Calculated properties

Cd2 Se1 Te2 Zn1 (space group I$\bar{4}$m2) | Stillinger-Weber (force field) | mean atomic volume 29.9 Å3/atom
C15 HfZn$_{2}$ | DFT-PBEsol | mean atomic volume 15.8 Å3/atom; vs experimental value: volume = 16.34 Å³/atom (diffraction)
Ag1 Au1 In1 Sb1 (space group P3m1) | PW91 | mean atomic volume 23.7 Å3/atom
ZB InAs | PET-OMAD-S (machine-learned potential) | mean atomic volume 28.3 Å3/atom; vs experimental value: volume = 27.79 Å³/atom (diffraction)
alpha-MgH$_{2}$ (space group P4$_{2}$/mnm) | rev-vdW-DF2 | mean atomic volume 10.4 Å3/atom; vs experimental value: volume = 10.27 Å³/atom (diffraction)
fluorite-type LaH$_{2}$ (space group Fm$\bar{3}$m), ε$_{biax}$ = -1.5% in the (001) plane | DFT-r2SCAN | mean atomic volume 14.9 Å3/atom; vs experimental value: unstrained LaH2 (Fm-3m): volume = 15.17 Å³/atom (diffraction)
Ca1 In2 (space group P6$_{3}$/mmc) | PET-MAD-S 1.6 (machine-learned potential) | mean atomic volume 27.1 Å3/atom
N4 Nb1 V3 (space group Pm$\bar{3}$m) | PET-OMat-S (machine-learned potential) | mean atomic volume 9.5 Å3/atom
Zn2STe (space group R3m) | DFT-PBEsol | mean atomic volume 23.4 Å3/atom
B2 YZn (space group Pm-3m), +3% uniaxial strain along [001] | MACE-MPA-0 (machine-learned potential) | mean atomic volume 23.1 Å3/atom; vs experimental value: unstrained YZn (Pm-3m): volume = 22.56 Å³/atom (diffraction)
B3 AlAs | DFT-PBE | mean atomic volume 23.5 Å3/atom; vs experimental value: volume = 22.67 Å³/atom (diffraction)
Ca2 N2 Zn1 (space group I4/mmm), at a pressure of 4 GPa | DFT-PBEsol | mean atomic volume 15.0 Å3/atom; vs experimental value: Ca2 N2 Zn1 (I4/mmm) at ambient pressure: volume = 16.26 Å³/atom (diffraction)
As1 B1 In2 Sb2 (space group I$\bar{4}$m2) | DFT-r2SCAN | mean atomic volume 26.9 Å3/atom
ordered Mg$_{0.5}$Zn$_{0.5}$Te (space group R3m) | DFT-PBEsol | mean atomic volume 30.6 Å3/atom
D022 TiAl$_{3}$ (space group I4/mmm), at a pressure of 1.5 GPa | DFT (LDA) | mean atomic volume 14.8 Å3/atom
SiC (space group P3m1), at 2.5 GPa | GFN1-xTB (tight binding) | mean atomic volume 11.2 Å3/atom; vs experimental value: SiC (R3m) at ambient pressure: volume = 10.35 Å³/atom (diffraction)
Ta (space group Im-3m), +0.75% biaxial strain in the (001) plane | DFT-PBE | mean atomic volume 18.4 Å3/atom; vs experimental value: unstrained Ta (Im-3m): volume = 18.06 Å³/atom (diffraction)
cubic Mg$_{2}$Sn | DFT-PBEsol | mean atomic volume 25.6 Å3/atom; vs experimental value: volume = 25.73 Å³/atom (diffraction)
ordered In$_{0.5}$Al$_{0.5}$P (space group P3m1), ε$_{biax}$ = +0.8% in the (0001) plane | GFN1-xTB (tight binding) | mean atomic volume 24.1 Å3/atom
famatinite (Cu$_{3}$SbS$_{4}$) | DFT-PBEsol | mean atomic volume 18.9 Å3/atom; vs experimental value: volume = 19.49 Å³/atom (diffraction)
Au1 Cu1 Sn2 (space group P$\bar{3}$m1) | DFT-PBEsol | mean atomic volume 20.3 Å3/atom
Cs2HgO2 (space group I4/mmm) | PET-OMAD-S (machine-learned potential) | mean atomic volume 27.4 Å3/atom; vs experimental value: volume = 27.46 Å³/atom (diffraction)
AlB2N2P (space group P3m1), -2% biaxial strain in the (0001) plane | MACE-MPA-0 (machine-learned potential) | mean atomic volume 9.4 Å3/atom
rutile GeO$_{2}$, ε$_{biax}$ = -2.4% in the (001) plane | rigid-ion Morse (force field) | mean atomic volume 9.1 Å3/atom; vs experimental value: unstrained GeO2 (P42/mnm): volume = 9.26 Å³/atom (diffraction)
Ga6 La1 (space group Pm$\bar{3}$m) | DFT-PBE | mean atomic volume 29.7 Å3/atom
hexagonal Li$_{3}$P, ε$_{biax}$ = -1% in the (0001) plane | MS2 | mean atomic volume 14.2 Å3/atom; vs experimental value: unstrained Li3P (P63/mmc): volume = 14.63 Å³/atom (167 K, diffraction)
nickeline (NiAs) (space group P63/mmc), +1.5% uniaxial strain along [0001] | optB88-vdW | mean atomic volume 14.9 Å3/atom; vs experimental value: unstrained NiAs (P63/mmc): volume = 14.07 Å³/atom (diffraction)
hexagonal Na$_{3}$Sb, ε$_{biax}$ = +1% in the (0001) plane | DFT (LDA) | mean atomic volume 27.8 Å3/atom; vs experimental value: unstrained Na3Sb (P63/mmc): volume = 29.48 Å³/atom (diffraction)
Li1 P1 Zn1 (space group F$\bar{4}$3m), -2.25% [111] uniaxial strain | r2SCAN+rVV10 | mean atomic volume 15.1 Å3/atom; vs experimental value: unstrained Li1 P1 Zn1 (F-43m): volume = 16.08 Å³/atom (diffraction)
Ag1 Al3 Co1 (space group P3m1) | DFT-PBE | mean atomic volume 15.6 Å3/atom
antifluorite Na$_{2}$S, ε$_{biax}$ = +2% in the (001) plane | MACE-MPA-0+D3(BJ) (machine-learned potential) | mean atomic volume 23.2 Å3/atom; vs experimental value: unstrained Na2S (Fm-3m): volume = 23.39 Å³/atom (diffraction)
wurtzite ZnS, at a pressure of 2.5 GPa | DFT (LDA) | mean atomic volume 18.0 Å3/atom; vs experimental value: ZnS (P63mc) at ambient pressure: volume = 19.81 Å³/atom (diffraction)